Q: What does M06-SX give for Ba2UCrO6 (barium uranium chromium oxide) (space group Fm-3m, No. 225) (remark: doubtful)?
A: The largest atomic spin magnetic moment is 2.950 μB.

Task: estimate the DFT-HSE06 result for VTe2 (vanadium(IV) telluride) (space group P6_3mc, No. 186).
Answer: largest atomic spin magnetic moment 1.852 μB

Task: estimate the BEEF-vdW result for the Co-Pt compound CoPt3 (space group P4/nmm, No. 129) (on the lattice of CoMn3) (remark: doubtful).
Answer: largest atomic spin magnetic moment 1.018 μB
In the lab, unstrained CoPt3 (Pm-3m) shows an ordered moment of 1.64 μB (for Co, polarized neutron diffraction).

Task: estimate the DFT-r2SCAN result for GdAgO2 (gadolinium silver oxide) (space group P6_3/mmc, No. 194).
Answer: largest atomic spin magnetic moment 6.742 μB

Q: What does HSE12s give for VK2Cl3F (space group Immm, No. 71) (spins alternating (110) planes)?
A: The largest atomic spin magnetic moment is 2.698 μB.

Task: estimate the DFT-r2SCAN result for TiMoTaO6 (titanium molybdenum tantalum oxide) (space group P-31c, No. 163) (+1.5% uniaxial strain along [11-20]).
Answer: largest atomic spin magnetic moment 2.417 μB, strain-induced change in total energy 2.102 meV per atom and uniaxial stress σ (positive in tension) 4.170 GPa

Q: What does DFT-HSE06 give for HfTi2CrC2N2 (space group Cm, No. 8) (Cm order with 29% unlike pairs)?
A: The largest atomic spin magnetic moment is 2.726 μB.

Task: estimate the DFT (LDA) result for NpNi2Ge2 (space group P4/mmm) (+1.5% uniaxial strain along [001]).
Answer: largest atomic spin magnetic moment 3.401 μB

Task: estimate the DFT-HSE06 result for tetragonal monostrontium ruthenate (space group I4/mcm, No. 140).
Answer: largest atomic spin magnetic moment 1.439 μB
Experiment gives SrRuO3 (perovskite, Pnma) an ordered moment of 1.4 μB (for Ru, neutron diffraction).

Q: What does DFT-HSE06 give for SrBiFeNbO6 (space group R3) (-2.25% biaxial strain in the (0001) plane, other dimensions held)?
A: The largest atomic spin magnetic moment is 3.561 μB, the strain-induced change in total energy is 13.30 meV per atom and the average in-plane stress (tensile positive) is -7.509 GPa.

Q: What does MS0 give for NiCdRbCsF6 (space group F-43m, No. 216) (spins alternating (001) planes)?
A: The largest atomic spin magnetic moment is 1.776 μB.

Task: estimate the SCAN result for TiNbF6 (titanium niobium fluoride) (space group Fm-3m, No. 225) (remark: doubtful: a missing or small moment may come from starting with too little spin, or none).
Answer: largest atomic spin magnetic moment 1.145 μB